Calculated properties

[PBEsol] D019 Fe3Ge in P63/mmc, parallel (FM) spin order: unit-cell parameter a = 5.058 Å, lattice parameter c = 4.141 Å, ρ = 8.695 g/cm^3, mean nearest-neighbor separation = 2.481 Å; vs measured: Fe3Ge (P63/mmc): a = 5.169, c = 4.222 Å (diffraction)
[PBEsol] monoclinic Ag2CuAl2 in C2/m: unit-cell parameter a = 8.707 Å, unit-cell parameter b = 3.794 Å, lattice parameter c = 6.243 Å, ρ = 7.428 g/cm^3, mean nearest-neighbor separation = 2.690 Å, lattice parameter β (conventional cell) = 133.7 °
[HSE06] rhombohedral ordered Mg0.6Hg0.4Se0.2Te0.8 in R3m, (0001) in-plane biaxial strain of +2%: unit-cell parameter a = 4.630 Å, lattice parameter c = 54.48 Å, ρ = 5.238 g/cm^3, mean nearest-neighbor separation = 2.781 Å, d_min(Mg–first shell) = 2.731 Å, longest Mg–neighbour distance in the first coordination sphere = 2.812 Å
[r2SCAN+D3(BJ)] rhombohedral TiSn2S6 in R-3: unit-cell parameter a = 6.240 Å, lattice parameter c = 17.59 Å, ρ = 4.011 g/cm^3, mean nearest-neighbor separation = 2.487 Å
[r2SCAN+rVV10] hexagonal HgSnSeTe in P63mc, P = 3 GPa: unit-cell parameter a = 4.119 Å, lattice parameter c = 16.28 Å, ρ = 7.301 g/cm^3, mean nearest-neighbor separation = 2.707 Å, d_min(Hg–first shell) = 2.610 Å, longest Hg–neighbour distance in the first coordination sphere = 2.736 Å
[r²SCAN] Lu3ScSb4 in Pm-3m, -3% uniaxial strain along [111]: unit-cell parameter a = 6.013 Å, ρ = 8.079 g/cm^3, mean nearest-neighbor separation = 3.007 Å, d_min(Sc–first shell) = 3.007 Å, longest Sc–neighbour distance in the first coordination sphere = 3.007 Å, average strain perpendicular to the loading direction = 1.015 %
[r²SCAN] ZrSnSe4, 2D slab: unit-cell parameter a = 3.804 Å, unit-cell parameter b = 6.713 Å, mean nearest-neighbor separation = 2.696 Å, thickness t measured between outermost atomic centres = 3.152 Å, d_min(Zr–first shell) = 2.693 Å, longest Zr–neighbour distance in the first coordination sphere = 2.748 Å
[r²SCAN] monoclinic Sn4Ge2Se3Te3 in P2/m, P = 1 GPa: unit-cell parameter a = 7.335 Å, unit-cell parameter b = 4.256 Å, lattice parameter c = 10.49 Å, ρ = 6.283 g/cm^3, mean nearest-neighbor separation = 2.957 Å, d_min(Te–first shell) = 2.964 Å